Simulation summary

As5Ga3In2 (11-20) surface (space group R3m, #160), 8.2 Å film by r2SCAN+D3(BJ) → electron affinity 3.87 eV
Ge5SiSn2 (space group P3m1, #156), Sb_Si, 1 in 4 by DFT (r2SCAN) → lattice constant a 4.189 Å, lattice constant c 13.71 Å, mean distance from the doped site to its 4 nearest neighbours 2.754 Å, change in volume per atom 2.285 %
AlNi (001) surface (space group P213, #198), 9.3 Å film by DFT-PBE → work function 4.36 eV; vs measured: AlNi (Pm-3m): work function = 4.8 eV (single crystal, (110) face)
W3Ag (space group Pm-3m), neutral W-on-Ag antisite, 32-atom cell by DFT-PBEsol → density of states within about 0.4 eV of the Fermi level 0.663 states/eV per atom
SiGe (space group P1), neutral Ge-on-Si antisite (site 1 of 5), 30-atom cell by DFT (r2SCAN) → mean outward shift of the defect site's first shell of neighbours 0.037 Å, largest shift of a host atom 0.040 Å
MoS4W (space group Cm, #8) by MS2 → theoretical band gap 0.91 eV; vs measured: MoS4W (alloy, P63/mmc): band gap = 1.4 eV (photoluminescence at ambient conditions)
MnNi2Si (space group Fm-3m), neutral Si vacancy, 32-atom cell by DFT-PBEsol → mean outward shift of the defect site's first shell of neighbours 0.002 Å, largest shift of a host atom 0.032 Å
AsGaInSb (space group P3m1, #156) by DFT-PBEsol → lattice constant a 4.293 Å, lattice constant c 7.151 Å, density 5.546 g/cm³, mean distance to the nearest neighbour 2.610 Å, shortest distance between two atoms 2.575 Å